Calculated properties

## MnMoN₂ (space group R3m, #160)
DFT-r2SCAN results
D_calc: 7.42 g/cm^3
energy above the lowest-energy combination of other phases: -53 meV/atom
cohesive energy per atom: 5.25 eV atom⁻¹

## CsF₆Sb (space group R3̄, #148)
GW (G₀W₀@r²SCAN) results
theoretical energy band gap: 10.59 eV

## Cl₃Fe (space group Pnma, #62)
r²SCAN+rVV10 results
atomic volume: 23.5 Å^3/atom
measured: Cl3Fe (R-3): volume = 23.04 Å³/atom (diffraction)

## BBrEu₂N₂ (space group R3̄m, #166)
DFT-r2SCAN results
E_f: -1.59 eV atom⁻¹

## CLuPRu₂ (space group Cmcm, #63)
DFT-r2SCAN results
K_0: 210 GPa

## ScCoC2 (space group P4/nmm)
DFT-r2SCAN results
atomic volume: 10.0 Å^3/atom

## As₃Ga₅Te₃ (space group P31m, #157)
DFT-PBE results
D_calc: 5.24 g/cm^3
energy above the lowest-energy combination of other phases: 43 meV/atom
cohesive energy per atom: 2.96 eV atom⁻¹

## MgY₂Zn₃ (space group R3̄m, #166)
DFT-r2SCAN results
net spin moment: 0.00 μ_B/atom

## AlCo₂Na₃O₆ (space group P3̄m1, #164)
DFT-r2SCAN results
theoretical energy band gap: 1.90 eV

## Mn₅O₈ (space group C2/m, #12)
DFT-PBE results
atomic volume: 10.5 Å^3/atom
measured: volume = 10.42 Å³/atom (diffraction)

## MnCrCl4 (space group P21212)
a test of r²SCAN+U's magnetic order (no splitting calculated) results
HSE06 mean altermagnetic band splitting: 0.000 eV

## SbTe (space group P-3m1)
vdW-DF-cx results
theoretical energy band gap: 0.00 eV